- monoclinic Ag12B6Ga5O24Tl in C2: r²SCANh volume 11.4 A^3/atom
- CsCaAlTe3 in Cmcm: r²SCAN+rVV10 bulk modulus B_0 18 GPa
- tetragonal Al8HgIr8Rh in P4/nmm: r²SCAN magnetic moment 0.00 μB per atom
- tetragonal AsCaGe in P4/nmm: r²SCAN+rVV10 Wulff-shape surface energy Σγ_hkl A_hkl/ΣA_hkl 0.48 J m⁻², proportion of the equilibrium particle surface occupied by the dominant facet type 63 %, degree of flatness of the equilibrium particle shape 1.16, Wulff shape elongation 1, ECS sphericity 0.80, E_f of a 5 nm nanoparticle -0.654 eV atom⁻¹
- monoclinic Cu4Ni2Se4Tl in C2/m: r²SCAN largest atomic magnetic moment 0.85 Bohr magnetons, J_s 0.00 T, spin polarization ratio at the Fermi energy (absolute value) 0.00 %, energy gain of the FM state over the most stable alternative spin configuration -21.3 meV per magnetic atom
- SrBiCuS3 in Cmcm, (130) surface: r²SCAN γ_surf 0.38 J m⁻²
- RbGaH3 in P-1: r²SCAN magnetic moment 0.00 μB per atom
- orthorhombic BaN8OSi6 in Imm2, interstitial Cl (Cl(i)): the study of a defect (r²SCAN, against HSE06's band edges, with one trapped carrier's self-interaction removed) formation energy of the defect with the Fermi level at mid-gap, under growth conditions that favour it 4.95 eV, formation energy of interstitial Cl at mid-gap, referenced to elemental Cl 1.91 eV
- trigonal calcium perrhenate in P-3m1: HSE06 computed min. direct gap 5.53 eV
- monoclinic AlMn2O8Sc3 in P21/m: r²SCAN+U bulk modulus B_0 132 GPa
- monoclinic BaFe8O24Sr11 in Cm: r²SCAN+U shear modulus 59 GPa, Young's modulus E 152 GPa
- monoclinic Ca4GeSe5Y2 in C2/m: HSE06 computed E_gap 0.70 eV
- rhombohedral yttrium(III) telluride in R-3m: r²SCAN formation energy per atom -1.62 eV atom⁻¹
- CuNiMn2S4 in I-42m, (103) surface: r²SCAN γ_surf 0.69 J m⁻²
- monoclinic HfMg2Se8Sn2 in C2/m: r²SCAN+rVV10 shear modulus 27 GPa, Young's modulus E 67 GPa
- orthorhombic B2Cr3 (041) in Cmmm, treated as non-magnetic: r²SCAN electron work function 4.91 eV
- triclinic praseodymium disilicate in P-1: HSE06 formation energy per atom -3.28 eV atom⁻¹
- monoclinic Be2O7SiY2 in P21: HSE06 computed E_gap 6.49 eV
- orthorhombic AsCaLi in Pnma: HSE06 computed E_gap 1.80 eV
- orthorhombic RhW in Pmma: r²SCAN, from the Fermi surface average Drude plasma frequency 6.73 eV
- BaYHO2 in Imma: HISS computed E_g (HISS) 5.10 eV, computed smallest vertical gap relative to the band gap E_g, both from HISS 0.61 eV
- rhombohedral gadolinium borate in R-3c: r²SCAN largest atomic magnetic moment 6.87 Bohr magnetons, J_s 0.00 T, energy gain of the FM state over the most stable alternative spin configuration -1 meV per magnetic atom [measured: GdBO3 (C2/c): saturation moment per atom 1.32 μB (powder, 2 K, magnetisation saturated in 9 T)]
- Ag2SnTe3 in Imm2: r²SCAN+rVV10 crystal density 6.03 g/cc, energy above the convex hull of competing phases 41 meV atom⁻¹, cohesive energy E_c 3.00 eV atom⁻¹, N(E_F) 0.09 per eV per atom
- rhombohedral C2Sn2Zr3 in R-3m: r²SCAN bulk modulus B_0 133 GPa
- orthorhombic lanthanum lutetium oxide in Pnma: r²SCAN shear modulus 75 GPa, Young's modulus E 193 GPa
- triclinic Bi2Hf3Lu2O12 in P-1: HSE06 with spin-orbit coupling computed E_gap 3.72 eV
- monoclinic Hf4MgN2S4 (001) in P2/m: r²SCAN electron work function 2.39 eV
- B4C in Cm: r²SCAN formation energy per atom -0.13 eV atom⁻¹ [measured: B4C (R-3m): formation enthalpy -71.58 kJ/mol (298 K)]
- K2TaNbTe4 in P-6m2: r²SCAN+rVV10 formation energy per atom -0.72 eV atom⁻¹
- cubic AlRu2Si (210) in Fm-3m: r²SCAN γ_surf 2.64 J m⁻²
- monoclinic neodymium orthoantimonate in C2/c: HSE06 (remark: 4f levels left out) computed min. direct gap 4.06 eV
- InGa3Te4 in I422: PBEsol magnetic moment 0.00 μB per atom